DFT results

According to SevenNet-l3i5 (machine-learned potential), Cu₃Sr₂O₄Br₂ [I4/mmm] (-0.5% uniaxial strain along [001]) has an average volume per atom of 19.0 Å³/atom. In experiments on unstrained Cu3Sr2O4Br2 (I4/mmm), the volume is 18.22 Å³/atom (diffraction).
According to PET-OMat-S (machine-learned potential), TlZnLaMoO6 [F-43m] has an average volume per atom of 13.1 Å³/atom.
According to PBEsol, antiperovskite GaCr₃N has an average volume per atom of 10.8 Å³/atom.
According to GFN1-xTB (tight binding), ordered Ga₀.₇₅Al₀.₂₅N [P3m1] has an average volume per atom of 12.8 Å³/atom.
According to MACE-MPA-0 (machine-learned potential), Ag₂As₂S₃Te₃ [Cm] has an average volume per atom of 28.3 Å³/atom.
According to rigid-ion Morse (force field), cubic calcium tin oxide has an average volume per atom of 12.9 Å³/atom. Measurements on it find a volume of 12.28 Å³/atom (diffraction).
At the PBEsol level, lanthanum lutetium oxide [P3̄m1] shows an average volume per atom of 14.0 Å³/atom.
According to PBE, Ga₃P₂Sb [I4̄m2] (-1.5% biaxial strain in the (110) plane) has an average volume per atom of 23.4 Å³/atom.
According to Tersoff (force field), C [Fd-3m] has an average volume per atom of 5.7 Å³/atom. Experimentally, C (Fd-3m) has a volume of 5.67 Å³/atom (293 K, diffraction).
According to rev-vdW-DF2, SnPbCu₂S₅ [P3m1] (at 2 GPa) has an average volume per atom of 18.7 Å³/atom.
At the PBE+U level, Fe₃Sr₂NaO₆ [Fmmm] shows an average volume per atom of 14.4 Å³/atom.
According to PET-OMAD-S+D3(BJ) (machine-learned potential), 1T-hafnium(IV) selenide (+0.8% biaxial strain in the (0001) plane) has an average volume per atom of 22.8 Å³/atom.
At the PBEsol level, cupric sulfide [P4₂/mmc] (+1% biaxial strain in the (001) plane) shows an average volume per atom of 17.6 Å³/atom. In experiments on unstrained CuS (P63/mmc), the volume is 17.01 Å³/atom (diffraction).
At the r2SCAN level, NaSb [Fm3̄m] shows an average volume per atom of 30.2 Å³/atom. When NaSb (P21/c) is measured, the volume is 29.80 Å³/atom (diffraction).
According to MACE-MPA-0 (machine-learned potential), Ba2PbHf3O9 [P4/mmm] has an average volume per atom of 14.7 Å³/atom.
According to PET-OMAD-S (machine-learned potential), Ga₃B₂P₃Sb₂ [R3m] (at 4 GPa) has an average volume per atom of 18.3 Å³/atom.